DFT results

MS0 run on Fe4As4SbP3 in Cm finished: volume = 14.5 Å³ per atom
PET-OMAD-S (machine-learned potential) run on In4NAs2Bi in Cm finished: volume = 26.7 Å³ per atom
MACE-MPA-0 (machine-learned potential) run on Ni2AuSn2Sb2 in R-3m finished: volume = 20.9 Å³ per atom
PET-OMat-S (machine-learned potential) run on CoIn2 in Fddd finished: volume = 18.7 Å³ per atom; vs lab value: volume 18.46 Å³/atom (diffraction)
DFT (r2SCAN) run on NiV2O6 (nickel metavanadate) in C2/c finished: volume = 12.9 Å³ per atom; vs lab value: NiV2O6 (P-1): volume 10.88 Å³/atom (diffraction)
DFT (r2SCAN) run on FeCu2Al4 in R-3m finished: volume = 13.5 Å³ per atom
PET-OMat-S (machine-learned potential) run on CaNi3Ag2 in Cmmm finished: volume = 16.4 Å³ per atom
DFT-PBEsol run on Ru2Ta2C3 in P-1 finished: volume = 11.6 Å³ per atom
DFT (r2SCAN) run on Sc3Ir2Zn in P4/mmm finished: volume = 17.2 Å³ per atom
rSCAN run on tetragonal indium monotelluride finished: volume = 33.4 Å³ per atom; vs lab value: InTe (Fm-3m): volume 29.22 Å³/atom (diffraction)
DFT (r2SCAN) run on La4Y6Pd3Pt in P1 finished: volume = 28.5 Å³ per atom
DFT-PBEsol run on MgZnHg2Te4 in Fmm2 finished: volume = 32.5 Å³ per atom
DFT-PBEsol run on MnFeGa in I4mm finished: volume = 11.3 Å³ per atom
hybrid DFT (HSE06) run on HgIn4P4S in R3m finished: volume = 25.8 Å³ per atom
PET-OMat-S (machine-learned potential) run on BeZnS2 in Cm finished: volume = 17.1 Å³ per atom
hybrid DFT (HSE06) run on SrNi2F6 in P-31m finished: volume = 14.0 Å³ per atom